crystal  space group  system  measured  theory  remark  result
Cs2SrCdBr6  Fm-3m  -  -  PBEsol  -  ν_VRH 0.325; longitudinal sound velocity v_l (polycrystalline) 2.908 km/s; shear sound speed (polycrystalline) 1.480 km/s; θ_D^el 148.5 K
BaNbO6ScSr  Cm  (001) plane strained biaxially by +1%, remaining dimensions unchanged  -  r2SCAN  -  computed E_gap 3.29 eV
AlB2-type B2Mn  -  +1.5% [1-100] uniaxial strain  unstrained B2Mn (P6/mmm): ordered moment 2.6 μB (for Mn, by neutron diffraction)  HSE06  -  density of electronic states g(E) within roughly 0.4 eV on either side of the Fermi level 0.086 states/eV per atom; highest phonon frequency at q = 0 for the cell used in the calculation 922.9 cm⁻¹; largest single-site spin moment (m_max) 3.637 Bohr magnetons; ΔE vs. the undeformed cell 2.700 meV per atom; applied uniaxial stress (σ > 0 for tension) 7.036 GPa
AcAg2BS4  I222  -  -  HSE06  doubtful  computed E_gap 1.53 eV
InNi3  I4/mmm  -  InNi3 (P63/mmc): resistivity 201 μΩ cm (film, 90 nm, in the basal plane, 300 K)  r2SCAN  -  electrical resistivity at 300 K 9.8 μΩ·cm
VMnGa  I4mm  -  -  HSE06  -  mean atomic volume 12.4 Å³/atom
AgCu4Zr  F-43m  -  -  r2SCAN  -  mean atomic volume 13.9 Å³/atom
Cd4SeTe4Zn  R3m  -  -  WC  -  computed E_gap 0.47 eV
CoCr4MnSe8  F-43m  -  -  LDA  not the ground state; doubtful: the run may have ended in a false, metastable or unconverged electronic or spin state  density of electronic states g(E) within roughly 0.4 eV on either side of the Fermi level 2.242 states/eV per atom; largest single-site spin moment (m_max) 0.000 Bohr magnetons
Co2CuNi3  P4/mmm  -  -  PBEsol  -  magnetic moment per atom 0.85 μB per atom
C2CuN3  Cmcm  -  -  TPSS  -  conduction-band effective mass 0.44 mₑ
ordered P2Se0.25S0.75  Cm  -  -  PET-MAD-S 1.6+D3(BJ) (machine-learned potential)  -  E_form -0.07 eV/atom
Al4AsInP4  R3m  ε = +2% along [1-100], all other strain components zero  -  r2SCAN  -  minimum optical phonon frequency ω_min at the Γ point (imaginary modes negative) 52.26 cm⁻¹; direction-averaged optical dielectric constant 7.929; mean long-wavelength refractive index 2.816
Ag2MgSnTe4  I-4  +1.2% [100] uniaxial strain  -  PBEsol  -  minimum optical phonon frequency ω_min at the Γ point (imaginary modes negative) 27.77 cm⁻¹
Mg2STe3Zn2  Pmm2  -  -  PBEsol  without LO-TO splitting  top zone-centre optical mode 338 cm⁻¹
V2O3  Immm  -  V2O3 (corundum, R-3c): density 4.843 g/cm³  r2SCAN  -  calculated density 5.112 g/cm3; mean nearest-neighbour distance 1.927 Å; length of lattice vector a 3.092 Å; b-axis length 3.766 Å; c lattice constant 8.362 Å; mean distance between the vanadium site and the 6 closest atoms 1.993 Å
GaPd2Sc3  P4/mmm  -  -  PBEsol  without LO-TO splitting  top zone-centre optical mode 267 cm⁻¹
F2K  I4/mmm  -  -  PBEsol  -  density of electronic states g(E) within roughly 0.2 eV on either side of the Fermi level 1.557 states/eV per atom; ⟨v_F⟩ 0.743 10⁵ m/s
BeSTe2Zn2  P63mc  -  -  PBEsol  -  mean atomic volume 23.0 Å³/atom
CdGeP2  I-42d  on the lattice of CdGeAs2  CdGeP2 (chalcopyrite, I-42d): band gap 1.72 eV (300 K, direct, undoped)  PBEsol  doubtful: the gap is so narrow that the bands may be crossed or inverted  computed minimum direct band gap 0.100 eV
A15 W  -  -1.2% biaxial strain parallel to (110)  unstrained W (Pm-3n): volume 16.42 Å³/atom (diffraction)  HSE06  -  mean atomic volume 15.8 Å³/atom
CaRuPtSi2  I-4m2  -  -  r2SCAN  -  length of lattice vector a 4.096 Å; c lattice constant 10.04 Å; calculated density 7.733 g/cm3; mean nearest-neighbour distance 2.553 Å
Ba2O6RuTa  Fm-3m  -  -  rev-vdW-DF2  -  magnetic moment per atom 0.10 μB per atom
Ag4AlGa3Sc4  Imm2  -  -  PBEsol  -  mean atomic volume 18.0 Å³/atom
Co2Ge2HfZn  P-3m1  -  -  PBEsol  -  (ρλ)_ab 11.72 10⁻¹⁶ Ω m²; ρ × λ parallel to the c axis 11.07 10⁻¹⁶ Ω m²; ν_VRH 0.339; longitudinal sound velocity v_l (polycrystalline) 4.922 km/s; shear sound speed (polycrystalline) 2.431 km/s; θ_D^el 338.8 K
In3GaSe3S  Cm  at 6 GPa  -  mTASK  -  computed E_gap 1.79 eV
Al3BSb4  R3m  -  -  PET-MAD-S 1.6 (machine-learned potential)  -  minimum optical phonon frequency ω_min at the Γ point (imaginary modes negative) 43.31 cm⁻¹
TiTeSe2S2  P-1  +2.4% biaxial strain in the (100) plane  -  HSE03  -  computed minimum direct band gap 0.552 eV
Cd2HgBe2S5  R3m  -  -  PBEsol  -  minimum optical phonon frequency ω_min at the Γ point (imaginary modes negative) 25.07 cm⁻¹
BaO6Sb2  Pbam  -  -  HSE06  -  computed E_gap 2.57 eV
Cu4P2Sr  R-3m  -  -  r2SCAN  -  minimum optical phonon frequency ω_min at the Γ point (imaginary modes negative) 67.97 cm⁻¹
InLiPdZr  F-43m  -  -  PBEsol  -  conduction-band effective mass 0.90 mₑ